compound; symmetry; system; functional; remark; calculated band gap E_g [eV]; lab value
Ta2NbMoP4; Pmm2; -; LDA; -; 0.00; -
C1 Ge2 O2; #119; under biaxial strain of -3% in the (001) plane, other dimensions fixed; PBE+D3(BJ); -; 1.63; -
As1 Ga3 In4 P6; #8; -; PBEsol; -; 0.73; -
Au6 Cd1 Se6 Zr1; #146; +0.75% (0001) biaxial strain; HSE06; doubtful: the step to a band edge, which was taken from another method's bands, may not hold here; 1.16; -
α-gallium(III) oxide; -; +1% (0001) biaxial strain; PBE; -; 2.60; unstrained Ga2O3 (α, corundum, R-3c): band gap = 5.1 eV
Al1 Ga3 Sb4; #215; -3.6% (110) biaxial strain; PBE; -; 0.00; -
Ba1 O6 Pb1 Ru2; #44; -; revPBE; -; 0.00; -
Al2 P1 Sb1; #160; -; HSE06@PBE; -; 1.03; -
GeSiO4; P21; +1.5% biaxial strain in the (001) plane, other dimensions held; mBJ; -; 6.40; -
Mg1 O4 Zn3; #6; -; PBE0@PBE; -; 3.68; Mg1 O4 Zn3 (alloy, P63mc): band gap = 3.83 eV (film, optical absorption)
Cu2 In1 O4 Sc1; #164; -; GW (G0W0@PBE); -; 1.62; -
Mg14SiBi; Amm2; +1.5% biaxial strain in the (001) plane; PBE; -; 0.00; -
Ge1 O8 Si1 Sn2; #65; uniaxial strain ε = -2.4% along [001]; GW (G0W0@PBE); -; 3.43; -
Cd2 O6 Si1 Sn1; #146; -; HSE06@PBE; -; 3.25; -
Hf2 K1 La1 O6; #225; P = 8 GPa; r2SCAN; -; 3.49; -
6H-cadmium iodide; #164; -3% (0001) biaxial strain; HSE06@PBE; -; 2.78; unstrained CdI2 (phase not stated): band gap = 3.1 eV (bulk)
As2 Ni2 Sr1; #139; +1.2% (001) biaxial strain; PBE; -; 0.00; unstrained As2 Ni2 Sr1 (I4/mmm): band gap = 0 eV (a metal, no gap)
Mg1 O6 Si2 Zn1; #146; -; PBE; -; 4.24; -
PbSb2O6; R-3m; -; PBE; -; 2.22; PbSb2O6 (P-31m): band gap = 3.54 eV (powder, UV-vis diffuse reflectance)
Fe2 Mn1; #139; uniaxial strain ε = -4.5% along [110]; LAK; -; 0.00; -
cesium hexachlororuthenate(IV) (Cs2RuCl6); #225; uniaxial strain ε = +0.75% along [001]; PBEsol; -; 0.00; -
Cu1 In1 S1 Se1; #9; -; HSE06; -; 1.03; Cu1 In1 S1 Se1 (alloy, I-42d): band gap = 1.2 eV
Al4 N1 P3; #160; -; WC; -; 0.34; -
Ge2 Hf1 N4; #160; -; GLLB-SC; -; 2.15; -